First-principles data

## Pd in Fm-3m, -1% biaxial strain in the (001) plane
r²SCAN results
computed E_gap: 0.00 eV
measured: unstrained Pd (Fm-3m): band gap = 0 eV (a metal, no gap)

## CsGeBr3 in Pm-3m, no. 221, cell parameters taken from CsSnBr3
PBE results
direction-averaged hole mass mh (harmonic mean): 0.165 m_e

## KLiH2O2 in Amm2, no. 38
PBE results
computed E_gap: 3.08 eV

## rutile-type RuO2
PET-OMAD-S (machine-learned potential) results
V/N: 10.3 Å3/atom
measured: volume = 10.46 Å³/atom (diffraction)

## rocksalt HfC
PBE results
V/N: 12.6 Å3/atom

## In3PAs2 in Cmc21, no. 36
r²SCAN results
V/N: 27.5 Å3/atom

## AgNCO in R3m, on the lattice of NaNCO
PBEsol results
remark: without LO-TO splitting
highest optical phonon frequency at Γ: 2193 1/cm

## GeZrO4 in Pc, no. 7
PBE+U results
computed E_gap: 3.52 eV

## ordered WSe0.25Te1.75 in P3m1, no. 156
rev-vdW-DF2 results
theoretical density: 9.522 g cm⁻³
nearest-neighbor distance averaged over all atoms: 2.707 Å
unit-cell parameter a: 3.506 Å
average of the 6 shortest interatomic distances from the W site: 2.714 Å

## MoReS2Te2, atomically thin sheet, uniaxially strained by -1.2% along a shortest lattice vector
PBEsol results
DOS within ~0.2 eV of EF: 0.451 states/eV per atom
E_strain: 1.553 meV per atom
2D uniaxial stress σ (positive in tension): -1.329 N/m

## GaP in P63/mmc
rVV10 results
computed E_gap: 0.51 eV
measured: GaP (zincblende, F-43m): band gap = 2.25 eV (300 K)

## CaTiO3 (calcium titanium oxide) in R3m, no. 160
r²SCAN results
theoretical density: 3.902 g cm⁻³
nearest-neighbor distance averaged over all atoms: 1.982 Å
unit-cell parameter a: 5.443 Å
lattice parameter c: 6.763 Å
minimum distance from Ti to any other atom: 1.860 Å
measured: CaTiO3 (perovskite, Pnma): density = 4020 kg/m³, or 4.02 g/cm³